Cu2ZnSiTe4 [I-4] by r2SCAN+rVV10 -> calculated E$_{g}$ 0.7 eV; vs expt.: Cu2ZnSiTe4 (stannite, I-42m): band gap 1.47 eV (300 K, direct)
Pr$_{15}$LuI$_{16}$O$_{80}$ [C2] by HSE (remark: 4f levels left out) -> calculated E$_{g}$ 3.2 eV
ordered CuTe$_{0.25}$S$_{0.75}$ [P3m1] by HSE -> calculated E$_{g}$ 0.0 eV
KAgIn intermetallic [P2$_{1}$/m] by r²SCAN -> calculated E$_{g}$ 0.0 eV
CdBe4Te5 [I-4], start: r²SCAN by GW (G0W0 from r2SCAN) -> calculated E$_{g}$ 3.4 eV
calcium polonide (CaPo) [Fm-3m], start: HSE06 by GW (G0W0 from HSE06) -> calculated E$_{g}$ 2.9 eV
MgTeO$_{4}$ [P2/c] by r2SCANh -> calculated E$_{g}$ 3.6 eV
orthorhombic GeS [Pnma] by HSE06 with spin-orbit coupling -> calculated E$_{g}$ 1.7 eV; vs expt.: band gap 1.8 eV (orthorhombic)
TlHPO$_{3}$ [P2$_{1}$/c] by HSE -> calculated E$_{g}$ 4.5 eV
Y$_{16}$GeC$_{7}$S$_{8}$ [P-1] by HSE -> calculated E$_{g}$ 0.1 eV
scandium vanadium oxide (Sc$_{3}$VO$_{6}$) [Ia-3] by HSE -> calculated E$_{g}$ 3.2 eV
Ag$_{3}$AsSe$_{3}$ [R3c] by HSE -> calculated E$_{g}$ 1.3 eV
cesium hydrogen sulfide (CsSH) [I4/m] by r2SCAN+rVV10 -> calculated E$_{g}$ 3.8 eV
TiNb$_{7}$Si$_{8}$O$_{32}$ [I-42m] by HSE -> calculated E$_{g}$ 0.8 eV
zirconium palladium silicide (ZrPd$_{2}$Si$_{2}$) [I4/mmm] by r²SCAN -> calculated E$_{g}$ 0.0 eV
Lu$_{2}$Ni$_{2}$Pb intermetallic [Cmmm] by r²SCAN -> calculated E$_{g}$ 0.0 eV
Mn$_{4}$FeAl$_{5}$ intermetallic [P4/m] by r²SCAN -> calculated E$_{g}$ 0.0 eV
La$_{2}$OBr$_{2}$ [P-3m1] by r2SCAN+rVV10 -> calculated E$_{g}$ 0.0 eV
Nb$_{3}$SBr$_{7}$ [P3m1] by HSE06 with spin-orbit coupling -> calculated E$_{g}$ 1.6 eV
MgNbBr6 [P-31c] by HSE -> calculated E$_{g}$ 1.3 eV
ordered Cd$_{0.75}$Zn$_{0.25}$S [Pmn2$_{1}$] by HSE -> calculated E$_{g}$ 2.4 eV
V$_{2}$Mo intermetallic [Fmmm] by r²SCAN -> calculated E$_{g}$ 0.0 eV
platinum scandium hafnium nitride (PtSc$_{7}$Hf$_{16}$N$_{16}$) [Fmmm], non-spin-polarized by r²SCAN -> calculated E$_{g}$ 0.0 eV
AlI3Cl6 [C2/c] by HSE -> calculated E$_{g}$ 2.6 eV
MgNb$_{2}$Ru$_{3}$ intermetallic [P-3m1] by r²SCAN -> calculated E$_{g}$ 0.0 eV
Co$_{8}$PdGe$_{8}$Te$_{7}$ [P1] by HSE -> calculated E$_{g}$ 0.5 eV
Rb3BiSe3 [P213] by r2SCAN+rVV10 -> calculated E$_{g}$ 2.4 eV
lithium silver gallium sulfide (LiAg$_{3}$Ga$_{20}$S$_{32}$) [I-42m] by HSE -> calculated E$_{g}$ 2.4 eV
molybdenum technetium phosphide (MoTc$_{2}$P$_{12}$) [C2/c] by HSE -> calculated E$_{g}$ 0.5 eV
MgZn4S5 [I-4] by DD-RSH-CAM with spin-orbit coupling -> calculated E$_{g}$ 4.3 eV
α-stannous selenide by HSE -> calculated E$_{g}$ 1.0 eV; vs expt.: band gap 0.96 eV (orthorhombic alpha-SnSe, single crystal, 300 K)
Sn3GeO5 [P21] by HSEsol -> calculated E$_{g}$ 2.2 eV